Simulation summary

Formula, Symmetry, Case, Theory, Remark, Result, expt.
Hf₂GeSiO₈, I-4, -, DFT-PBEsol, doubtful, directionally averaged hole effective mass (harmonic mean) 1.429 m0, -
alpha-quartz GeO2, P3121, "(0001) surface, 9.5 Å film", PET-OMAD-S (machine-learned potential), -, specific surface energy 0.65 J/m², -
CoFe, P2/c, "(001) facet, 3.4 Å film", DFT (r2SCAN), -, net magnetic moment μ 2.45 μB per atom, -
zinc-blende InAs, F-43m, "(110) facet, 8.8 Å film", HSE06+D3(BJ), -, E_vac − E_CBM 3.90 eV, "electron affinity = 4.9 eV (single crystal, (110) face, photoelectric threshold minus gap)"
TiSSe, -, free-standing 2D crystal, DFT (r2SCAN), -, calculated energy gap 0.76 eV, -
TiMoCo₂Si₂, Pmn2₁, "(100) facet, 7.2 Å film", DFT-PBE, -, electronic DOS in a window of about ±0.2 eV centered on the Fermi energy 0.979 states/eV per atom, -
Y2TeSe, R-3m, -, WC, -, electronic DOS in a window of about ±0.4 eV centered on the Fermi energy 0.424 states/eV per atom, -
Al₄As₂PSb, Pm, -, PET-OMAD-S (machine-learned potential), -, average volume per atom 23.6 Å³/atom, -
K2NiF4-type Ba₂ZrO₄, -, "neutral missing Zr atom, 35-atom cell, from the pure elements", PET-OMat-S (machine-learned potential), -, defect formation enthalpy ΔH_f 15.25 eV, -
TaNbO3, Cm, "neutral O interstitial, 30-atom cell", DFT-PBEsol, -, maximum atomic displacement in the host lattice 1.056 Å, -
ScTaO4, I41md, -, DFT-PBE, -, directionally averaged hole effective mass (harmonic mean) 2.054 m0, -
rutile SnO₂, -, "(100) facet, 7.1 Å film", DFT (r2SCAN), -, calculated direct band gap 2.348 eV, "bulk SnO2 (rutile, P42/mnm): band gap = 3.8 eV (powder, UV-vis-NIR diffuse reflectance)"
MgCd2S3, P63mc, "Hg substituting for Cd (site 2 of 2), 1 in 12", DFT-PBEsol, -, calculated maximum gap around the Fermi energy 1.533 eV; calculated energy separation between the highest filled and lowest empty states 1.533 eV, -
BaSrTiSnO₆, F-43m, -, DFT-PBEsol, doubtful, conduction-band effective mass 2.95 m0, -
GdAlO₃, C2/m, -, DFT-PBEsol, -, density 5.984 g/cc; nearest-neighbor distance averaged over all atoms 1.919 Å; unit cell dimension a 12.69 Å; b-axis length 3.599 Å; length of lattice vector c 5.648 Å; conventional unit cell angle β 92.58 °, "GdAlO3 (perovskite, Pnma): density = 7.4 g/cm³ (theoretical full density)"
pyrite-type RuO₂, -, "neutral N interstitial, 24-atom cell", DFT-PBEsol, -, maximum atomic displacement in the host lattice 0.692 Å, -
Sb₂STe₂, C2/m, "free-standing 2D crystal, 1 layer", PBE+D3(BJ), -, nearest-neighbor distance averaged over all atoms 2.722 Å; z_max − z_min of the atomic positions 7.131 Å; unit cell dimension a 4.096 Å; b-axis length 14.42 Å, -
HfSe₂, -, free-standing 2D crystal, revTPSS, -, E_vac − E_VBM 5.58 eV, -
W₂Mo, I4/mmm, "(001) facet, 18.9 Å film", DFT-PBEsol, -, WF 4.21 eV, -
Al5GaSe6, -, sheet, HSE03, doubtful, E_vac − E_CBM 3.59 eV, -
BiSbSeTe₂, P-1, "neutral missing Sb atom, 30-atom cell, from the pure elements", r2SCAN+D3(BJ), -, defect formation enthalpy ΔH_f 2.31 eV, -
Sb₂S₃, -, "free-standing 2D crystal, under -0.5% of biaxial strain in its plane", DFT-PBEsol, -, E_vac − E_CBM 5.09 eV, -
Li3Mg3Hg2, P-6m2, "neutral Mg-on-Li antisite, 24-atom cell", DFT-PBEsol, -, average outward movement of the atoms coordinating the defect site 0.026 Å; maximum atomic displacement in the host lattice 0.067 Å, -
VSnS₂Se₂, Pm, "free-standing 2D crystal, 1 layer", DFT (LDA), doubtful: it includes the strain energy of another functional's geometry, E_form -0.50 eV per atom, -
ordered W₀.₅Mo₀.₅, Pmmm, "(001) facet, 15.6 Å film", DFT-PBEsol, -, specific surface energy 3.33 J/m², -
orthorhombic GeS, -, -, DFT (LDA), -, calculated energy gap 0.99 eV, "band gap = 1.59 eV (single crystal, room-temperature absorption)"
Ca₂PbF₆, P-3m1, "(10-10) facet, 13.9 Å film", SevenNet-0 (machine-learned potential), -, specific surface energy 0.57 J/m², -
CdHgZnTe₃, P3m1, "neutral Hg-on-Te antisite (next to 3 Hg and 1 Zn), under -2.4% of biaxial strain in the (0001) plane (on the ordered crystal's own axes), 24-atom cell", DFT (r2SCAN), -, calculated maximum gap around the Fermi energy 0.649 eV; calculated energy separation between the highest filled and lowest empty states 0.649 eV, -
NiCu, P-6m2, "(11-20) facet, 6.2 Å film", DFT-PBEsol, -, nearest-neighbor distance averaged over all atoms 2.384 Å; film thickness (nucleus to nucleus) 4.897 Å; shortest interatomic distance d_min 2.327 Å, -
ε-InSe, P-6m2, "Si incorporated on the In sublattice (site 2 of 2), 1 in 16", vdW-DF-C09, -, calculated energy separation between the highest filled and lowest empty states 0.000 eV, -
Ta₃CP₂, R32, -, DFT (r2SCAN), -, mixing energy relative to TaP and TaC in the P-6m2 structure 189.4 meV per atom, -
Li₂PdO₂, Immm, "(010) facet, 7.6 Å film", DFT (r2SCAN), -, E_vac − E_VBM 4.17 eV, -